We ran PBE+D3(BJ) on Ru3Rh in No. 221 and found that its volume is 13.5 Å³/atom.
When Al3NP2 in No. 156 is calculated with PBEsol (remark: without LO-TO splitting), the top optical phonon is 667 cm-1.
We ran PBEsol on Pd2MnPt3Ni2 in No. 65 and found that its energy of formation is -0.10 eV/atom.
When K2IrF6 in No. 164 is calculated with optB88-vdW, the net moment is 0.11 μB/atom.
We ran PET-OMAD-S (machine-learned potential) on CGeSi14 in No. 111 and found that its bulk modulus is 96 GPa.
When unstrained TiO2 (I41/amd) is measured, the volume is 11.37 Å³/atom (298 K, diffraction). We ran GFN1-xTB (tight binding) on anatase TiO2 in No. 141 (biaxially strained by -3% in the (110) plane) and found that its volume is 9.8 Å³/atom.
Experimentally, Pt3Sn (Pm-3m) has a volume of 16.00 Å³/atom (diffraction). We ran PBEsol on L12 Pt3Sn and found that its volume is 16.1 Å³/atom.
When ThPb2 in P4/nmm is calculated with PET-OMat-S (machine-learned potential), the energy of formation is -0.16 eV/atom.
We ran PBEsol on Cs2AgYCl6 in No. 225 (+4.5% [001] uniaxial strain, lateral dimensions fixed) and found that its mean distance to the nearest neighbour is 2.851 Å, its shortest distance from Cl to its first shell of neighbours is 2.621 Å and its longest distance from Cl to its first shell of neighbours is 2.889 Å.
We ran HSE06@PBE on In2AlAs3 in I-4m2 (-3% uniaxial strain along [110], other dimensions held) and found that its computed band gap is 1.03 eV.
When Pb2Ge2Se2TeS in No. 6 (constrained to the Sn2Ge2Se2TeS lattice) is calculated with rVV10, the computed smallest direct gap is 0.589 eV.
In the lab, InTe (Fm-3m) shows a volume of 29.22 Å³/atom (diffraction). When InTe in No. 160 is calculated with LDA, the volume is 33.2 Å³/atom.